First-principles data

| Crystal | Space group | Functional | Remark | Result | expt. |
|---|---|---|---|---|---|
| grumiplucite (Bi2HgS4) | C2/m | HSE06 hybrid DFT | - | computed Eg (direct) 1.70 eV | band gap 1.41 eV (powder, diffuse reflectance) |
| (112)-oriented TiAl3-type Pd₃In surface | - | RPBE | - | RPBE ΔE_ads(*H) -0.35 eV; OH adsorption energy (RPBE) 0.75 eV; RPBE adsorption energy difference ΔE_H − ΔE_OH -1.10 eV | - |
| elpasolite Na₂LiAlH₆ | - | HSE06 hybrid DFT | - | computed bandgap energy 3.77 eV | - |
| Mn₄Co₈Ga₃Si | R-3m, No. 166 | r2SCAN meta-GGA | the magnetic order is undecided | largest local moment 2.97 Bohr magnetons; Js 1.15 T; unsigned degree of spin polarisation at EF 48 %; energy of the lowest non-ferromagnetic order relative to the ferromagnetic state 2 meV per magnetic atom | - |
| (10-17)-oriented NaScSe₂ surface | R-3m, No. 166 | r2SCAN+rVV10 | - | γ_surf 0.59 J/m^2 | - |
| VMo₇F₄₈ | Immm, No. 71 | HSE06+D3 | - | volume 17.8 Å³/atom | - |
| PbHgB₄C₁₆N₁₆ | P-3m1, No. 164 | HSE06 with spin-orbit coupling | - | Rashba contribution to the spin texture at the conduction band edge (HSE06) 0.00 %; valence-band-edge valley splitting calculated with HSE06 0.000 meV; difference between the minimum direct gap and the fundamental gap (HSE06+SOC) 0.00 eV | - |
| Ca₁₆PtSi₇O₃₂ | Cm, No. 8 | r2SCAN meta-GGA | - | volume 13.9 Å³/atom | - |